revTPSS gives rock-salt BaS (at 6 GPa) a volume of 29.6 Å³ per atom. Measurements on BaS (Fm-3m) at ambient pressure find a volume of 32.58 Å³/atom (diffraction).
PBEsol gives tetragonal TiSiC (space group I-4m2, #119) a bulk resistivity × MFP, c direction of 13.95 10⁻¹⁶ Ω m².
HSE06 gives rhombohedral ordered Sc0.5Al0.5N (space group R-3m, #166) ((0001)-plane biaxial strain: -1.6%) a calculated energy gap of 1.91 eV.
GW (G0W0 from PBE) predicts that zinc-blende BP (space group F-43m, #216) (at 6 GPa) has a calculated smallest direct gap of 4.324 eV. Experiment gives BP (F-43m) a smallest direct gap of 4.25 eV (film, photo- and electroreflectance).
PBE+rVV10L predicts that 4H-Ag has a volume of 17.4 Å³ per atom. When it is measured, the volume is 18.04 Å³/atom (diffraction).
PBEsol predicts that cubic CoCuGa2 (space group Fm-3m, #225) has a min. optical phonon freq. at Γ (imag. as negative) of 133.1 cm^-1.
PBE predicts that fluorite-type LaH2 ((001)-plane biaxial strain: +2%) has a calculated energy gap of 0.00 eV. In the lab, unstrained LaH2 (Fm-3m) shows a band gap of 0 eV (a metal, no gap).
PBEsol predicts that tetragonal ZrTi2TaN4 (space group P4mm, #99) has a bulk modulus K of 296 GPa.
PET-OMAD-S (machine-learned potential) predicts that elpasolite Cs2NaYF6 has an isotropic shear modulus μ (Hill approximation) of 19.09 GPa, a polycrystalline Young's modulus (Hill) of 48.60 GPa, an elastic stiffness constant C11 of 60.80 GPa, an elastic stiffness constant C12 of 23.11 GPa, an elastic stiffness constant C44 of 19.25 GPa and a ν (Hill average) of 0.273.
PBEsol predicts that rhombohedral NaInSe2 (space group R-3m, #166) ((0001)-plane biaxial strain: +2.4%) has an elastic stiffness constant C33 of 52.62 GPa, an elastic stiffness constant C44 of 22.03 GPa, a strain energy per atom of 7.485 meV atom⁻¹, an average in-plane stress (tensile positive) of 2.230 GPa, a ν (Hill average) of 0.243 and a longitudinal wave speed cL in a polycrystal of 3.633 km/s.
PBEsol gives tetragonal AgRh (space group P4/mmm, #123) (remark: doubtful: the cell and its end members may not have kept one structure) a ΔH_mix from the Fm-3m end members Rh and Ag of 356.8 meV atom⁻¹.
PET-OMat-S (machine-learned potential) gives cubic BAs (space group F-43m, #216) ((111)-plane biaxial strain: -0.8%) a strain energy per atom of 2.005 meV atom⁻¹ and an average in-plane stress (tensile positive) of -2.863 GPa.
PBEsol gives tetragonal LaOCl a volume of 18.9 Å³ per atom. Experimentally, it has a volume of 19.46 Å³/atom (diffraction).
GW (G0W0 from PBE) predicts that CuAu-ordered GaP0.5As0.5 (space group P-4m2, #115) has a calculated smallest direct gap of 1.874 eV. Measurements on GaP0.5As0.5 (alloy, F-43m) find a smallest direct gap of 2.04 eV (polycrystal, 1e+17 carriers per cm³, 300 K, electroreflectance).
LDA predicts that hexagonal SrAgP (space group P6_3/mmc, #194) has a min. optical phonon freq. at Γ (imag. as negative) of 80.86 cm^-1.
PBEsol gives tetragonal AlB2N3 (space group I-4m2, #119) a calculated energy gap of 3.02 eV.
r2SCAN predicts that inverse perovskite K3AuO (at 1.5 GPa) has an a-axis lattice constant of 5.126 Å, a ρ of 4.072 g/cm3, a mean nearest-neighbour (NN) spacing of 2.775 Å, a shortest center-to-vertex distance in the K coordination polyhedron of 2.563 Å, a maximum distance from K to its first-shell neighbors of 2.563 Å and a ΔV/V0 of -5.771 %. Measurements on K3AuO (Pm-3m) at ambient pressure find a = 5.24 Å (X-ray diffraction).
r2SCAN predicts that tetragonal TiAlRu2 (space group P4/mmm, #123) has a volume of 13.9 Å³ per atom.
MACE-MPA-0 (machine-learned potential) gives AuPd2Sn (space group P-6m2) (remark: without LO-TO splitting) a highest optical phonon frequency at Γ of 179 cm^-1.
PBE gives L12 Ni3Ge (at 12 GPa) a volume of 10.8 Å³ per atom.
PBE predicts that B2 MgAg ((110)-plane biaxial strain: +2.4%) has a volume of 19.1 Å³ per atom. Experiment gives unstrained MgAg (Pm-3m) a volume of 18.16 Å³/atom (diffraction).
PBE gives rhombohedral CdPdF6 (space group R-3, #148) (lattice fixed to that of CdSnF6) a calculated energy gap of 1.41 eV.
PET-OMAD-S (machine-learned potential) gives trigonal GaInBP3 (space group P3m1, #156) a bulk modulus K of 85 GPa.
LDA gives Heusler ScPd2Al (space group Fm-3m, #225) a volume of 15.2 Å³ per atom.